DFT results

Formula  Space group  Method  Remark  Atomic volume [Å^3/atom]  experimental value
Na2ScSbS4  P2/m  GGA-PBEsol  -  21.1  -
Mg4AuCu2Al  C2/m  HSE  -  17.1  -
SrZn2Sb2O8  P-3  GGA-PBEsol  -  17.1  -
BaSnO3  Pnma  r²SCAN  -  18.3  BaSnO3 (Pm-3m): volume 13.87 Å³/atom (diffraction)
PtTe  P63/mmc  r²SCAN  -  21.9  volume 19.93 Å³/atom (diffraction)
VNi2Al  P4/mmm  SG4  -  11.7  -
AsP  C2/m  r2SCAN+D3(BJ)  -  21.0  -
La3IrPd2Sn3  P-62m  PET-OMat-S (machine-learned potential)  -  24.0  -
Sc5SbAs3S  Imm2  GGA-PBEsol  -  20.3  -
Be2Zn2CdSSe4  Imm2  HSE  -  20.9  -
CrNi5  P4/mmm  r²SCAN  -  10.6  -
Mo2SSe2Te  C2/m  HSE06+D3  -  20.8  -
CoPtCu2  I-4m2  GGA-PBEsol  -  12.2  -
GdCuCd  P-62m  CHGNet 0.3.0 (machine-learned potential)  -  21.5  -
InGaTeS  Ima2  r²SCAN  -  27.5  -
WGaSe4  C2/m  LDA  -  20.5  -
Cd4HgSeTe4  P1  PET-MAD-S 1.6 (machine-learned potential)  -  34.0  -
Ag2Ga2SSe3  P1  PET-OMat-S (machine-learned potential)  -  24.8  -
BaLaAu4  I-4m2  GGA-PBEsol  -  25.9  -
Zr6AgGa  Pm-3  GGA-PBEsol  -  20.2  -
La4H8BrCl3  Pm  BEEF-vdW  -  18.6  -
MgY2Te4  C2/m  PET-OMat-S (machine-learned potential)  -  32.8  -
YFe2CoC  P4/mmm  r²SCAN  doubtful  12.8  -
NbPd8  I4/mmm  PET-OMAD-S (machine-learned potential)  -  14.7  -
Mg2Au3Ag4  C2/m  r²SCAN  -  17.3  -
LiCaTlSn  F-43m  HSE  -  25.6  -
In4AlAsSb4  Cm  GGA-PBEsol  -  31.9  -
Ti3Te  Pm-3m  r²SCAN  -  17.6  -
Li3LaAs2  P-3m1  r2SCAN+D3(BJ)  -  18.8  -
Zr4GaSnC2  P-6m2  r²SCAN  -  17.5  -
LiBa2Sr2Bi3O12  Fmmm  r²SCAN  -  15.0  -
Nb4MoNi  P4/mmm  r²SCAN  -  16.4  -